## Be7SnTe8 in P3m1, (11-21) surface
r2SCAN+rVV10 results
surface energy γ: 0.53 J m⁻²

## CaSc2Se4 in P2/m
r2SCAN+rVV10 results
theoretical density: 4.22 g/cm3
decomposition energy (negative if stable): 13 meV atom⁻¹
atomisation energy per atom: 5.13 eV/atom

## AcBi2 in C2/m
r2SCAN+rVV10 results
average volume per atom: 35.6 Å3/atom

## CdI2-type IrTe2
G0W0@r2SCAN results
inelastic lifetime τ of 2 eV electrons in the G0W0 approximation: 14.1 fs
electron inelastic mean free path λ at 2 eV in the G0W0 approximation: 7.6 nm
electron inelastic mean free path λ at 5 eV in the G0W0 approximation: 2.2 nm
G0W0 quasiparticle lifetime of holes 2 eV below the Fermi level: 3.6 fs
inelastic scattering length of holes at 2 eV in the G0W0 approximation: 1.1 nm

## Ge3P7Se3 in P2_1
r2SCAN+rVV10 results
shear modulus μ: 14 GPa
elastic modulus: 36 GPa

## SbTe3 in R-3m
rev-vdW-DF2 results
enthalpy of formation: -0.05 eV/atom

## ScCm7Mo6O30 in P1
r2SCAN+U results
remark: the magnetic order is undecided
site magnetic moment (max.): 6.47 μB
spontaneous magnetization: 0.15 T
energy change from FM to the most stable non-FM ordering: -2 meV per magnetic atom

## Nd2SnS4 in I-42d, wavelength: 193
hybrid DFT (HSE06) results
refractive index n at 193 nm from the HSE06 band structure: 1.80
HSE06 birefringence at 193 nm: 0.089

## Y4GaS3 in R-3m, (01-18) face
DFT-PBEsol results
surface energy γ: 0.79 J m⁻²

## RhTaO4 in I4_1md, temperature: 300, mass of: Rh, mass: 27.0
Boltzmann equation in r2SCAN, with Rh's mass set to 27 results
average lattice thermal conductivity at 300 K (BTE, r2SCAN) with the atomic mass of one element changed: 14.93 W/m-K
lattice thermal conductivity along the most conductive direction at 300 K (BTE, r2SCAN, atomic mass of one element changed): 15.01 W/m-K
r2SCAN BTE phonon thermal conductivity κph in the direction of poorest heat conduction at 300 K, with one element assigned a different mass: 14.89 W/m-K
κ_lat anisotropy ratio (max/min) at 300 K from the r2SCAN phonon BTE with mass substitution on a single element: 1.01
r2SCAN BTE isotope-pure κph at T = 300 K, averaged over directions, with one element assigned a different mass: 14.94 W/m-K
average frequency-normalised phonon broadening at 300 K from Boltzmann transport in r2SCAN with a modified mass for one element: 1.08 %

## CuTeCl5 in P-1
r2SCAN+U+rVV10 results
shear modulus μ: 9 GPa
elastic modulus: 23 GPa

## CaMg2Bi2 in P-3m1, temperature: 300
Boltzmann equation in PET-MAD, on a structure that the potential relaxed and DFT didn't results
average lattice thermal conductivity at 300 K from the Boltzmann transport equation with a machine-learned potential: 3.81 W/m-K
phonon thermal conductivity in the direction of highest conductivity at 300 K from Boltzmann transport calculations with an ML potential: 3.90 W/m-K
lattice contribution to the thermal conductivity at 300 K, minimized over direction (Boltzmann equation, ML interatomic potential): 3.62 W/m-K
MLIP-based Boltzmann-transport lattice thermal conductivity anisotropy (highest/lowest direction) at 300 K: 1.08
isotopically pure mean κL at 300 K (MLIP, BTE): 3.83 W/m-K
mode-averaged relative phonon linewidth ⟨Γ/ω⟩ (MLFF + BTE, 300 K): 1.68 %
expt.: thermal conductivity = 2.91 W/(m K) (polycrystal, 295 K, less the electrons' part, measured total less Wiedemann-Franz electronic part)